SnNaOF<sub>3</sub> (space group Pnma) was studied in HSE06, where its V/N equals 14.2 A^3/atom. CaBi<sub>2</sub>O<sub>7</sub>B<sub>2</sub> (space group Pnma) was studied in HSE06, where its calculated smallest valence-to-conduction band separation at the same k-point equals 4.38 eV. MoZrN<sub>2</sub> (space group P6<sub>3</sub>/mmc) was studied in r2SCAN, where its magnetization M equals 0.00 Bohr magnetons per atom. Y<sub>3</sub>O<sub>4</sub> (space group R-3m) (spin-paired calculation) was studied in r²SCAN+rVV10, where its density equals 5.74 g/cm3, its atomisation energy per atom equals 7.06 eV per atom and its Fermi-level density of states equals 0.242 per eV per atom. a V<sub>3</sub>NbO<sub>10</sub>(0 0 1) slab (space group P2<sub>1</sub>) was studied in r2SCAN, where its surface formation energy equals 0.45 J m⁻². Within r2SCAN, Pd<sub>2</sub>Fe<sub>2</sub>Li (space group I4/mmm) is found to have a highest magnetic moment on any atom of 3.18 Bohr magnetons, a magnetization of 1.19 T, an abs((N_↑ − N_↓)/(N_↑ + N_↓)) at E<sub>F</sub> of 74 % and an E(lowest non-FM order) − E(FM) of 20 meV per magnetic atom. Within RPBE, a Ni<sub>10</sub>KGe<sub>5</sub>(0 0 1) slab (space group P4/m) (spin-paired calculation) is found to have a surface formation energy of 0.31 J m⁻². Within r2SCAN, ScAl3F12 (space group R-3c) is found to have a magnetization M of 0.00 Bohr magnetons per atom. When MnO2 (P42/mnm) is measured, the ordered moment is 2.34 μB (for Mn). Within r²SCANh, MnO<sub>2</sub> (space group Pbca) is found to have a highest magnetic moment on any atom of 2.47 Bohr magnetons, a magnetization of 0.00 T and an E(lowest non-FM order) − E(FM) of -30 meV per magnetic atom. Within r2SCAN, a BiSnCo<sub>2</sub>VTi(2 1 1) slab (space group P-4m2) (spin-paired calculation) (remark: may be polar) is found to have a surface formation energy of 1.94 J m⁻². Within HSE06+D3, ordered Mg<sub>0.25</sub>Cd<sub>0.75</sub>I<sub>2</sub> (space group P6<sub>3</sub>mc) is found to have a calculated band gap E<sub>g</sub> of 3.08 eV. Within r2SCAN, AlMg<sub>8</sub>Si<sub>7</sub>As<sub>16</sub> (space group P-4) is found to have a G of 24 GPa and an E-modulus of 64 GPa.